Al2B [P-3m1] (spin-orbit: if heavy) was studied in anisotropic Eliashberg theory in r2SCAN, where its T_c (anisotropic Eliashberg, r2SCAN, any SOC correction included) equals 1.6 K.
Within r2SCAN meta-GGA, the (110) surface plane of HfIrSn [F-43m] is found to have a vacuum work function of 4.2 eV.
MoOF2 [Cmcm] (temperature: 300) was studied in Boltzmann equation in r2SCAN+U+rVV10 (remark: without scattering by spins), where its average lattice thermal conductivity at 300 K from the Boltzmann transport equation with r2SCAN+U equals 6.75 W/m-K, its smallest principal value of the r2SCAN+U+vdW lattice thermal conductivity tensor at 300 K equals 1.94 W/m-K and its r2SCAN+U Boltzmann-transport phonon thermal conductivity anisotropy factor (highest/lowest direction) at T = 300 K equals 4.92.
Within r2SCAN meta-GGA, the (112) surface plane of BaPbS3 [Pnma] is found to have a surface energy σ of 0.1 J m-2.
KTaO2 [P63/mmc] was studied in r2SCAN meta-GGA, where its density ρ equals 8.35 g cm⁻³, its decomposition energy (negative if stable) equals 153 meV per atom and its energy of cohesion equals 5.92 eV/atom.
Within r2SCAN meta-GGA, the (211) surface of Ca7YPd8 [Pm-3m] is found to have a surface energy σ of 0.9 J m-2.
CaFe2As2 [P-3m1] was studied in r2SCAN meta-GGA, where its magnetic moment per atom equals 0.0 μB per atom.
Within r2SCAN, from the Fermi surface, SnNb6Se8 [P-3] is found to have an average Drude plasma frequency of 1.88 eV.
Within DFT (PBEsol), the (120) surface of HfTi2Nb3 [Cmmm] is found to have a surface energy σ of 2.2 J m-2.
Within r2SCAN meta-GGA, IrPdGe [Pnma] is found to have a magnetic moment per atom of 0.0 μB per atom.
CuGeAsSe [R3m] was studied in r2SCAN meta-GGA, where its magnetic moment per atom equals 0.0 μB per atom.
Within r2SCAN meta-GGA, Sr2CuAlO5 [Ima2] (wavelength: 555, thickness: 200) is found to have a color coordinate b* of 3, a CIELAB chroma C*_ab of 4, a solar-weighted absorptance of a planar surface of 73 %, a visible light transmittance of a film 200 nm thick of 1 %, a photon-energy span of the hyperbolic band of 0.00 eV and a polarised reflectance contrast ΔR at 555 nm of 28 points.
Within phonons alone in PBEsol, at 300 K, Zr2B2C [R-3m] is found to have an electron mean free path λ (300 K) of 40.3 nm.
Cs8TlPb6BiO12 [R3] (temperature: 300) was studied in Boltzmann equation in PET-MAD, on a structure that the potential relaxed and DFT didn't, where its average lattice thermal conductivity at 300 K from the Boltzmann transport equation with a machine-learned potential equals 0.62 W/m-K, its phonon thermal conductivity in the direction of highest conductivity at 300 K from Boltzmann transport calculations with an ML potential equals 0.64 W/m-K, its phonon thermal conductivity κ_ph in the direction where it is lowest, from the Boltzmann equation with an ML potential at 300 K equals 0.61 W/m-K, its max-to-min anisotropy ratio of the phonon thermal conductivity at 300 K from BTE calculations with a machine-learned force field equals 1.05, its κ_L,avg (300 K, isotopically pure, BTE, MLIP) equals 0.62 W/m-K and its avg. phonon linewidth/frequency (300 K, BTE, ML potential) equals 7.80 %.
Within r2SCAN+rVV10, TlSbSe2 [Fd-3m] is found to have a bulk elastic modulus of 48 GPa.
OsS2 [Pnnm] was studied in HSE06 hybrid DFT, where its calculated energy band gap equals 0.8 eV. Measurements on OsS2 (pyrite, Pa-3) find an optical gap of 2.0 eV (polycrystal).
Within r2SCAN meta-GGA, CsBaHfNbO6 [F-43m] is found to have a bulk elastic modulus of 165 GPa.
Ni3GeTe2 [P63/mmc] was studied in r2SCAN meta-GGA, where its ρ(300 K) equals 32 μΩ·cm.
NiSiSe [Pca21] was studied in r2SCAN+rVV10, where its magnetic moment per atom equals 0.0 μB per atom.
Within r2SCAN+rVV10, In4GeS8 [F-43m] is found to have a formation energy per atom of -0.6 eV/atom.
GaAlSi4As2 [P63mc] was studied in r2SCAN+rVV10, where its V/N equals 21 Å³/atom.
W-phase YMgZn2 was studied in r2SCAN meta-GGA, where its ρ(300 K) for 8 nm × 8 nm wire from r2SCAN equals 22.7 μΩ·cm.
Within r2SCAN meta-GGA, Fe3Ge [Fm-3m] is found to have a V/N of 12 Å³/atom. When Fe3Ge (P63/mmc) is measured, the volume is 12.21 Å³/atom (diffraction).
Ga2SiPo [I-42d] (start: r²SCAN, carriers: holes) was studied in G₀W₀@r2SCAN, with spin-orbit coupling where it matters, averaged at 300 K, over all directions, where its average hole effective mass (G0W0) equals 0.26 mₑ.